Simulation summary

optB88-vdW gives Th3P4-type La3S4 a volume of 23.9 Å³ per atom. In experiments on it, the volume is 23.76 Å³/atom (diffraction). r2SCAN+D3 gives natalyite (NaO6Si2V) a volume of 10.5 Å³ per atom. In the lab, it shows a volume of 10.67 Å³/atom (diffraction). DFT (PBE) gives ZnSeO3 (Pbca) a formation energy of -1.07 eV per atom. In the lab, ZnSeO3 (phase not stated) shows a formation enthalpy of -155.9 kcal/mol (298 K). MS2 predicts that PdSn2 (I41/acd) has a volume of 21.9 Å³ per atom. In the lab, it shows a volume of 21.37 Å³/atom (diffraction). LC-ωPBE predicts that EuLiPSe4 (Ama2) (lattice parameters and atomic positions from r2SCAN+rVV10) has a theoretical band gap of 6.33 eV. In experiments on it, the band gap is 2.0 eV. revTPSS gives phenacite (beryllium silicate) a volume of 8.9 Å³ per atom. In experiments on it, the volume is 8.85 Å³/atom (diffraction). DFT-LDA gives tantalum nickel sulfide (Ta2NiS5) (Cmcm) a formation energy of -1.01 eV per atom. r2SCAN meta-GGA predicts that K2NiF4-type distrontium ruthenate has a cohesive energy of 5.38 eV per atom. AM05 gives wurtzite GaN (P63mc) an elastic constant C33 of 376 GPa, an elastic constant C44 of 92.6 GPa and an elastic constant C66 of 109 GPa. In the lab, it shows a C33 of 398 GPa (wurtzite), a C44 of 105 GPa (298 K) and a C66 of 123 GPa (give or take 10). PBE0 predicts that europium diselenide (EuSe2) (I4/mcm) has a spin moment of Eu of 6.93 μB. AM05 gives scheelite strontium tungstate (I4_1/a) a volume of 14.7 Å³ per atom. B3LYP predicts that rock-salt LaN (Fm-3m) has a formation energy of -1.44 eV per atom. In the lab, it shows a formation enthalpy of -299.4 kJ/mol (298 K). r2SCAN+rVV10 gives TbMnO3 (Pnma) a volume of 11.2 Å³ per atom. In experiments on it, the volume is 11.49 Å³/atom (diffraction). vdW-DF2 predicts that NaO3Os (Pnma) has an isotropic shear modulus of 83.2 GPa, an isotropic Young's modulus of 209 GPa, an isotropic Poisson's ratio of 0.257, an elastic constant C11 of 251 GPa, an elastic constant C12 of 69.8 GPa and an elastic constant C13 of 124 GPa. HSE06 hybrid DFT gives indium(I) iodide (InI) (Cmcm) (lattice parameters and atomic positions from r2SCAN+rVV10) a theoretical band gap of 1.41 eV. r2SCAN meta-GGA gives C15 Cr2Nb a spin moment of Nb of 0.00 μB and a spin moment of Cr of 0.00 μB. r2SCAN+rVV10 gives orthorhombic CuGeO3 (Pmma) a spin moment of Cu of 0.69 μB. PBE0 gives alpha-bismuth oxide a theoretical band gap of 4.26 eV. When Bi2O3 (P21/c) is measured, the band gap is 2.8 eV (α, monoclinic). revPBE+D3 gives CsHoZnTe3 (Cmcm) a volume of 34.5 Å³ per atom. As measured, it has a volume of 35.31 Å³/atom (153 K, diffraction). AM05 gives Ca3LiO6Os (R-3c) a theoretical least direct gap of 0.63 eV. vdW-DF-cx predicts that ytterbium phosphate (YbPO4) (I4_1/amd) has a formation energy of -2.83 eV per atom. When it is measured, the formation enthalpy is -1937 kJ/mol (powder, 298 K, oxide-melt drop solution calorimetry). BLYP gives alunite (Al3H6KO14S2) a volume of 10.2 Å³ per atom. As measured, Al3H6KO14S2 (R-3m) has a volume of 9.42 Å³/atom (diffraction). optB86b-vdW predicts that dimorphite (tetraarsenic trisulfide) (Pnma) has a bulk modulus of 11 GPa. In experiments on As4S3 (Pnma), the bulk modulus is 17 GPa (dimorphite, static compression). PBE+D3 predicts that cubic BaZrO3 (Pm-3m) has a highest phonon at Γ with LO-TO splitting of 682 cm⁻¹. HSEsol predicts that green phase Gd211 (remark: in its own antiferromagnetic order) has a net magnetic moment of 0.00 μB per atom. rVV10 predicts that Ni3Ta (P2_1/m) has a net magnetic moment of 0.00 μB per atom. rev-vdW-DF2 gives SrSeO4 (P21/c) a volume of 14.7 Å³ per atom. In experiments on it, the volume is 14.52 Å³/atom (diffraction). B3LYP gives phenacite-type germanium nitride a theoretical least direct gap of 3.76 eV. revPBE predicts that type-II clathrate Na3Si17 has a volume of 20.5 Å³ per atom. vdW-DF2 gives antifluorite potassium oxide (Fm-3m) a lattice constant a of 6.511 Å. Experimentally, K2O (Fm-3m) has a = 6.45 Å (cF12). rVV10 predicts that hcp hafnium (P6_3/mmc) has a lattice constant a of 3.211 Å and a lattice constant c of 5.080 Å. In the lab, it shows a = 3.19 Å (hexagonal). vdW-DF2 predicts that T′-neodymium cuprate has a lattice constant a of 4.062 Å and a lattice constant c of 12.561 Å. Measurements on it find a = 3.944, c = 12.169 Å (tetragonal T' structure, single crystal, neutron diffraction).